{"compound": "Ag₂Cu₄Al(11-20) slab", "space_group": "R3m, no. 160", "system": "6.8 Å film", "method": "mBEEF", "remark": "doubtful: it includes the strain energy of another functional's geometry", "surface formation energy [J/m^2]": 0.96}
{"compound": "HfO₂(010) slab", "space_group": "Pmn2₁, no. 31", "system": "10.2 Å film", "method": "DFT-PBEsol", "calculated Eg (direct) [eV]": 3.931, "expt.": "bulk HfO2 (monoclinic, P21/c): smallest direct gap = 5.61 eV (powder, 300 K, diffuse reflectance)"}
{"compound": "Sr₂ZrTiO₆", "space_group": "Fm-3m, no. 225", "method": "DFT-PBEsol", "maximum phonon frequency at Γ (simulation cell) [cm-1]": 843.8}
{"compound": "V₃Mo₄", "space_group": "R-3, no. 148", "system": "chromium substitutional on molybdenum (next to 2 Mo and 6 V), 1 in 16", "method": "DFT-r2SCAN", "lattice constant a [Å]": 11.47, "unit-cell parameter c [Å]": 5.295, "doped-site bond distance d_avg, averaged over the 8 nearest neighbours [Å]": 2.629, "relative variation of the volume per atom [%]": -0.975}
{"compound": "Sr₄Cu₄Sc₃AlN₄", "space_group": "I4mm, no. 107", "method": "r²SCAN+D3(BJ)-ATM+SOC", "DOS within ~0.4 eV of EF [states/eV per atom]": 0.272}
{"compound": "AgCu₂", "space_group": "Cm, no. 8", "system": "zinc substitutional on copper (site 3 of 6), 1 in 24", "method": "DFT-PBEsol", "substitution energy [eV]": -0.36}
{"compound": "V₂SnO₆", "space_group": "P-31m, no. 162", "system": "neutral tin self-interstitial, 27-atom cell", "method": "AM05", "remark": "doubtful: the result may owe much to the strain of another method's geometry", "total spin magnetic moment of the cell [μB]": 5.682, "maximum spin magnetic moment on a single atom [μB]": 0.830}
{"compound": "Al₂MoO₆(001) slab", "space_group": "P4₂/mnm, no. 136", "system": "12.9 Å film", "method": "DFT-PBEsol", "E_vac − E_CBM [eV]": 3.98}
{"compound": "PtAlO₄", "space_group": "Pmmm, no. 47", "method": "DFT-PBEsol", "DOS within ~0.4 eV of EF [states/eV per atom]": 0.507}
{"compound": "Mg₂Zr₂Zn", "system": "(001)-oriented slab, about 10 Å thick (on the ordered crystal's own axes), with Cd for the outermost Mg", "method": "DFT-PBEsol", "work function Φ [eV]": 3.66}
{"compound": "Fe₃ZnSb₈", "space_group": "P2/m, no. 10", "method": "DFT-PBEsol", "DOS within ~0.4 eV of EF [states/eV per atom]": 0.532, "spin polarisation in the vicinity of the Fermi level [%]": -10.71, "maximum spin magnetic moment on a single atom [μB]": 0.857}
{"compound": "Pd₂InSb(001) slab", "space_group": "P2₁/c, no. 14", "system": "9.2 Å film", "method": "DFT-HSE06", "remark": "doubtful: it includes the strain energy of another functional's geometry", "surface formation energy [J/m^2]": 1.17}
{"compound": "MgMo₂Si₂", "space_group": "P4/mbm, no. 127", "system": "tungsten substitutional on molybdenum, 1 in 12", "method": "r²SCAN+SOC", "DOS within ~0.4 eV of EF [states/eV per atom]": 0.190}
{"compound": "FeCo₃B₂", "space_group": "Fmm2, no. 42", "method": "MACE-MPA-0 (machine-learned potential)", "remark": "doubtful: the cell and its end members may not have kept one structure", "energy relative to the composition-weighted average of Fe₂B and Co₂B in their I4/mcm forms [meV per atom]": -7.495}
{"compound": "CrMn₅Fe₂", "space_group": "I4/mmm, no. 139", "system": "neutral iron antisite on the manganese site (next to 4 Fe and 8 Mn), 32-atom cell, from the pure elements", "method": "DFT-r2SCAN", "remark": "doubtful: the cell may not be fully relaxed", "formation enthalpy [eV]": -0.35}
{"compound": "Sc2ZrGa9", "space_group": "P4/mmm", "method": "DFT-r2SCAN", "DOS within ~0.4 eV of EF [states/eV per atom]": 0.369}